Simulation summary

DFT (PBEsol) predicts that tetragonal V3Re (P4/mmm) has a theoretical bandgap of 0.00 eV. As measured, V3Re (A15, Pm-3n) has a band gap of 0 eV (a metal, no gap).
GW (G0W0 from PBE) gives ZnO a theoretical bandgap of 1.69 eV. Experiment gives it a band gap of 3.4 eV.
revPBE predicts that trigonal PtCu2 (P-3m1) (+1% (0001) biaxial strain) has a theoretical bandgap of 0.00 eV.
AM05 predicts that y-Y2Si2O7 has a theoretical bandgap of 5.37 eV.
r2SCAN meta-GGA predicts that tetragonal Fe2Si5 (P4/mmm) (+3% (001) biaxial strain) has a theoretical bandgap of 0.00 eV.
DFT (PBE) predicts that a 2D form of PbO (uniaxial ΔL/L0 = -1.2% along the in-plane direction orthogonal to a shortest lattice vector) has a theoretical bandgap of 2.70 eV.
HSE06@PBE predicts that monoclinic ZrGeSiO6 (P2) has a theoretical bandgap of 6.39 eV.
rev-vdW-DF2 gives rhombohedral ordered Hf0.6Ti0.4N (R-3m) ([0001] axis strained uniaxially by -2%) a theoretical bandgap of 0.00 eV.
HSE06@PBE predicts that trigonal PbNbAsO6 (P312) has a theoretical bandgap of 2.63 eV.
rev-vdW-DF2 predicts that Ta3WC4 (R-3m) (+1% uniaxial strain along [0001]) has a theoretical bandgap of 0.00 eV.
r2SCAN meta-GGA gives monoclinic HfZrNb2O8 (Pm) a theoretical bandgap of 0.00 eV.
r2SCAN meta-GGA gives tetragonal YSc2In2N5 (I4/mmm) a theoretical bandgap of 0.74 eV.
DFT-LDA predicts that tetragonal GaSb (I-4m2) (-2.25% [110] uniaxial strain, lateral dimensions fixed) has a theoretical bandgap of 0.00 eV. Experimentally, unstrained GaSb (zinc blende, F-43m) has a band gap of 0.81 eV (0 K, temperature-dependent photoluminescence).
DFT (PBE) gives hexagonal MoNbS4 (P-6m2) a theoretical bandgap of 0.00 eV.
HSE06@PBE gives monoclinic GaAlO3 (strained +3.6% in shear between [010] and [001]) a theoretical bandgap of 5.17 eV. Experimentally, GaAlO3 (alloy, R-3c) has a band gap of 6.45 eV (film, XPS energy-loss onset).
r2SCAN meta-GGA predicts that trigonal CuAu2In3 (P3m1) has a theoretical bandgap of 0.00 eV.